Benchmark for C10H10Cu2O12 (P21/c)

### Volume
| source | value | notes |
|---|---|---|
| r²SCAN+rVV10 | 9.69 Å³/atom | calculated |
| experiment | 10.19 Å³/atom | 298 K, diffraction |